{"compound": "orthorhombic HB₂O₂", "space_group": "Fdd2", "method": "PBE", "formation energy [eV/atom]": -1.48}
{"compound": "CaFe2O4-type NaRu₂O₄", "method": "r2SCAN", "maximum magnetic moment on an individual atom [μ_B]": 0.80, "net magnetization [T]": 0.00, "spin polarization ratio at the Fermi energy (absolute value) [%]": 0.0, "energy gain of the FM state over the most stable alternative spin configuration [meV per magnetic atom]": -10}
{"compound": "monoclinic Ni₅V₂O₈F₄", "space_group": "C2/m", "method": "HSE06", "calculated energy band gap [eV]": 3.90}
{"compound": "NiCO3", "space_group": "R-3c", "method": "r2SCAN+U fit to orders, Monte Carlo", "Néel temperature from energy mapping [K]": 17, "experiment": "Néel temperature = 30 K"}
{"compound": "rhombohedral Ge₄As₂Te₇", "space_group": "R3̄m", "method": "HSE06", "calculated direct band gap [eV]": 0.43}
{"compound": "tetragonal FeNi₂Pt", "space_group": "P4/mmm", "method": "r2SCAN", "formation energy [eV/atom]": -0.24}
{"compound": "tetragonal Mn₂NbSn", "space_group": "P4₂/mmc", "method": "r2SCAN", "formation energy [eV/atom]": -0.04}
{"compound": "Be2AlVO6", "space_group": "P-1", "method": "r2SCAN+U", "shear modulus [GPa]": 116, "modulus of elasticity in tension [GPa]": 289}
{"compound": "orthorhombic LiCrTcO₄", "space_group": "Cmc2₁", "method": "r2SCAN+U", "mass per unit volume [g/cm3]": 5.20}
{"compound": "tetragonal RhPd₂Be₃", "space_group": "P4/mmm", "method": "r2SCAN", "formation energy [eV/atom]": -0.66}
{"compound": "GdTiNbN4", "space_group": "Amm2", "method": "r2SCAN", "mean atomic volume [Å³/atom]": 11.6}
{"compound": "monoclinic Y₆CoBi₂", "space_group": "P2₁/c", "method": "r2SCAN", "calculated energy band gap [eV]": 0.00}
{"compound": "orthorhombic MgIrGe", "space_group": "Pnma", "method": "r2SCAN", "mean atomic volume [Å³/atom]": 16.3}
{"compound": "monoclinic NaBTeO₅", "space_group": "Cc", "method": "r2SCAN", "formation energy [eV/atom]": -1.70}
{"compound": "monoclinic Sb₃AsO₆", "space_group": "P2₁", "method": "PBE", "total magnetic moment per atom [μ_B/atom]": 0.00}
{"compound": "rhombohedral NbPSe₃", "space_group": "R3̄", "method": "r2SCAN+rVV10", "mass per unit volume [g/cm3]": 5.42, "energy relative to competing phases [meV/atom]": 255, "energy of cohesion [eV/atom]": 4.07}
{"compound": "cubic Sr₂CoAl₆", "space_group": "Fm3̄m", "method": "PBE", "formation energy [eV/atom]": -0.20}
{"compound": "tetragonal Pt₃Cd₄Ga₂", "space_group": "I4/mmm", "method": "r2SCAN", "mean atomic volume [Å³/atom]": 20.2}
{"compound": "CaSn2Cl6", "space_group": "P3", "method": "optB86b-vdW", "mass per unit volume [g/cm3]": 3.42}
{"compound": "cubic double perovskite lead scandium niobate", "method": "r2SCANh", "calculated direct band gap [eV]": 3.70, "mass per unit volume [g/cm3]": 8.07, "energy relative to competing phases [meV/atom]": 49, "experiment": "Pb2ScNbO6 (alloy, Pm-3m): band gap = 3.2 eV (optical absorption edge)"}
{"compound": "monoclinic Rb₂LiLaCl₆", "space_group": "P2₁/c", "method": "r2SCAN+rVV10", "total magnetic moment per atom [μ_B/atom]": 0.00}
{"compound": "guyanaite (chromium oxyhydroxide)", "space_group": "Pnnm", "method": "r2SCAN", "mass per unit volume [g/cm3]": 4.62, "energy relative to competing phases [meV/atom]": 11, "energy of cohesion [eV/atom]": 4.80, "experiment": "density = 4.574 g/cm³ (guyanaite, calculated from X-ray cell)"}
{"compound": "rhombohedral Fe₂Ni₃Pd₃", "space_group": "R3̄m", "method": "r2SCAN", "mean atomic volume [Å³/atom]": 12.8}
{"compound": "CrWN2", "space_group": "Cmcm", "method": "r2SCAN", "maximum magnetic moment on an individual atom [μ_B]": 2.85, "net magnetization [T]": 0.00, "spin polarization ratio at the Fermi energy (absolute value) [%]": 0.0, "energy gain of the FM state over the most stable alternative spin configuration [meV per magnetic atom]": -336}